With r²SCAN, we obtain for BaAgSi$_{2}$P$_{3}$ (#11) a density of 4.021 g/cm³, a mean distance to the nearest neighbour of 2.443 Å, a lattice constant a of 4.704 Å, a lattice constant b of 10.46 Å, a lattice constant c of 7.001 Å and a β of the conventional cell of 109.1 °. Calculations on Ca$_{6}$SSe$_{5}$ (#12) with r²SCAN yield a density of 3.605 g/cm³, a mean distance to the nearest neighbour of 2.919 Å, a lattice constant a of 7.222 Å, a lattice constant b of 12.51 Å, a lattice constant c of 7.220 Å and a β of the conventional cell of 109.5 °. With r²SCAN, we obtain for PdNi$_{2}$Ga (#123) a density of 9.864 g/cm³, a mean distance to the nearest neighbour of 2.580 Å, a lattice constant a of 3.649 Å, a lattice constant c of 3.711 Å and a mean distance from the Pd site to its 12 nearest neighbours of 2.595 Å. With r²SCAN, we obtain for CdNbCu$_{4}$ (#216) a density of 9.253 g/cm³, a mean distance to the nearest neighbour of 2.579 Å, a lattice constant a of 6.909 Å and a mean distance from the Cd site to its 16 nearest neighbours of 2.897 Å. With r²SCAN, we obtain for SrLa$_{3}$Zn$_{2}$ (#123) a density of 5.316 g/cm³, a mean distance to the nearest neighbour of 3.313 Å, a lattice constant a of 3.852 Å, a lattice constant c of 13.37 Å and a mean distance from the La site to its first shell of neighbours of 3.362 Å. With r²SCAN, we obtain for W$_{2}$NbCN$_{2}$ (#44) a density of 12.40 g/cm³, a mean distance to the nearest neighbour of 2.046 Å, a lattice constant a of 5.744 Å, a lattice constant b of 9.175 Å, a lattice constant c of 5.088 Å and a mean distance from the W site to its first shell of neighbours of 2.099 Å. With r²SCAN, we obtain for dititanium carbide (#162) a density of 4.590 g/cm³, a mean distance to the nearest neighbour of 2.124 Å, a lattice constant a of 5.236 Å, a lattice constant c of 4.925 Å and a mean distance from the Ti site to its 3 nearest neighbours of 2.131 Å. Calculations on CsSrTlI$_{6}$ (#149) with r²SCAN yield a density of 4.028 g/cm³, a mean distance to the nearest neighbour of 3.151 Å, a lattice constant a of 8.167 Å, a lattice constant c of 8.465 Å and a mean distance from the Tl site to its 6 nearest neighbours of 3.029 Å. With r²SCAN, we obtain for In$_{4}$AlAs$_{2}$NSb$_{2}$ (#8) a density of 5.706 g/cm³, a mean distance to the nearest neighbour of 2.464 Å, a lattice constant a of 14.09 Å, a lattice constant b of 4.146 Å, a lattice constant c of 10.37 Å and a β of the conventional cell of 120.8 °. With r²SCAN, we obtain for Hf$_{2}$TaN$_{2}$ (#160) a density of 14.16 g/cm³, a mean distance to the nearest neighbour of 2.240 Å, a lattice constant a of 3.100 Å, a lattice constant c of 23.93 Å and a mean distance from the Ta site to its 6 nearest neighbours of 2.217 Å. Calculations on Tl2ZnGeS4 (I-42m) with r²SCAN yield a density of 5.834 g/cm³, a mean distance to the nearest neighbour of 2.478 Å, a lattice constant a of 7.842 Å, a lattice constant c of 6.248 Å and a mean distance from the Zn site to its 4 nearest neighbours of 2.386 Å. Calculations on PdPtAg10 (C2/m) with r²SCAN yield a density of 11.36 g/cm³, a mean distance to the nearest neighbour of 2.853 Å, a lattice constant a of 8.177 Å, a lattice constant b of 8.144 Å, a lattice constant c of 6.398 Å and a β of the conventional cell of 108.6 °. Calculations on ruthenium aluminide (#67) with r²SCAN yield a density of 7.738 g/cm³, a mean distance to the nearest neighbour of 2.576 Å, a lattice constant a of 5.137 Å, a lattice constant b of 8.159 Å, a lattice constant c of 5.245 Å and a mean distance from the Ru site to its 12 nearest neighbours of 2.712 Å. As measured, RuAl (CsCl type (B2), Pm-3m) has a density of 7.87 g/cm³ (theoretical density). With r²SCAN, we obtain for RuNiCuGa (F-43m) a density of 9.885 g/cm³, a mean distance to the nearest neighbour of 2.519 Å, a lattice constant a of 5.818 Å and a mean distance from the Cu site to its 8 nearest neighbours of 2.519 Å. With r²SCAN, we obtain for Li$_{2}$AgSbS$_{4}$ (#121) a density of 3.450 g/cm³, a mean distance to the nearest neighbour of 2.401 Å, a lattice constant a of 5.750 Å, a lattice constant c of 10.82 Å and a mean distance from the Sb site to its 4 nearest neighbours of 2.357 Å. With r²SCAN, we obtain for L10 VIr (P4/mmm) a density of 14.80 g/cm³, a mean distance to the nearest neighbour of 2.657 Å, a lattice constant a of 2.738 Å, a lattice constant c of 3.641 Å and a mean distance from the Ir site to its 12 nearest neighbours of 2.684 Å. Experimentally, it has a = 2.748, c = 3.651 Å (diffraction). With r²SCAN, we obtain for MgY$_{3}$C (#221) (+3% [110] uniaxial strain) a density of 3.982 g/cm³, a mean distance to the nearest neighbour of 2.704 Å, a shortest distance from Y to its first shell of neighbours of 2.464 Å, a longest distance from Y to its first shell of neighbours of 2.532 Å and a mean transverse strain of -0.730 %. With HSE, we obtain for magnesium tantalate (#38) a density of 5.188 g/cm³, a mean distance to the nearest neighbour of 1.864 Å, a lattice constant a of 5.491 Å, a lattice constant b of 5.516 Å, a lattice constant c of 10.19 Å and a mean distance from the Ta site to its first shell of neighbours of 1.890 Å. Calculations on copper (+1% [001] uniaxial strain) with r²SCAN yield a density of 9.218 g/cm³, a mean distance to the nearest neighbour of 2.518 Å, a shortest distance from Cu to its first shell of neighbours of 2.518 Å, a longest distance from Cu to its first shell of neighbours of 2.536 Å and a mean transverse strain of -0.426 %. When unstrained Cu (fc cubic, Fm-3m) is measured, the density is 8.96 g/cm³ (293 K). Calculations on Mg$_{4}$HgSeTe$_{4}$ (#44) with HSE yield a density of 4.513 g/cm³, a mean distance to the nearest neighbour of 2.719 Å, a lattice constant a of 4.533 Å, a lattice constant b of 22.64 Å, a lattice constant c of 6.363 Å and a mean distance from Mg to its 4 nearest neighbours of 2.766 Å. With HSE, we obtain for AlGaPBi (Cc) a density of 5.494 g/cm³, a mean distance to the nearest neighbour of 2.474 Å, a lattice constant a of 8.356 Å, a lattice constant b of 8.355 Å, a lattice constant c of 7.168 Å and a β of the conventional cell of 125.6 °. Calculations on Pt$_{3}$Mg$_{2}$Cu (#164) with r²SCAN yield a density of 12.76 g/cm³, a mean distance to the nearest neighbour of 2.665 Å, a lattice constant a of 2.882 Å, a lattice constant c of 12.61 Å and a mean distance from the Mg site to its 12 nearest neighbours of 2.794 Å. Calculations on IrNi$_{2}$GaB (#123) with r²SCAN yield a density of 11.02 g/cm³, a mean distance to the nearest neighbour of 2.090 Å, a lattice constant a of 3.823 Å, a lattice constant c of 4.025 Å and a mean distance from the Ga site to its 12 nearest neighbours of 2.751 Å. With r²SCAN, we obtain for RhPt$_{2}$Pd (#123) a density of 16.82 g/cm³, a mean distance to the nearest neighbour of 2.724 Å, a lattice constant a of 2.762 Å, a lattice constant c of 7.758 Å and a mean distance from the Rh site to its 12 nearest neighbours of 2.728 Å.